Simulation summary

* LaMnO3 [R-3c]: DFT-r2SCAN (remark: doubtful: it includes the strain energy of another functional's geometry) enthalpy of formation -3.01 eV per atom; vs expt.: LaMnO3 (Pnma): formation enthalpy = -1425 kJ/mol (298.15 K, experimental standard enthalpy)
* Ga3InSb4 [P-4m2]: SCAN (remark: doubtful: the cell isn't fully relaxed) enthalpy of formation -0.15 eV per atom
* CoO6Pb2Te [Fm-3m]: DFT-PBEsol (remark: not the ground state) enthalpy of formation -1.08 eV per atom
* Ge2S5Sc2 [P-3m1]: DFT (LDA) enthalpy of formation -1.27 eV per atom
* GeIn2O7Si [Cm]: PBE+D3 (remark: doubtful: it includes the strain energy of another functional's geometry) enthalpy of formation -1.94 eV per atom
* MoNbS8Sn2 [Pmm2]: MS2 (remark: doubtful: it includes the strain energy of another functional's geometry) enthalpy of formation -0.45 eV per atom
* HfSSe [P3m1]: DFT (LDA) enthalpy of formation -1.63 eV per atom
* AuLi3 [Fm-3m]: PET-OMAD-S (machine-learned potential) enthalpy of formation -0.36 eV per atom
* FKN2W [P4/mmm]: DFT-r2SCAN enthalpy of formation -0.98 eV per atom
* Pb3SeTe2 [P3m1]: DFT-PBE enthalpy of formation -0.31 eV per atom
* HgBe3S4 [Cm]: DFT-PBE enthalpy of formation -0.70 eV per atom
* Cu2Sc [I4/mmm]: MACE-MPA-0 (machine-learned potential) enthalpy of formation -0.25 eV per atom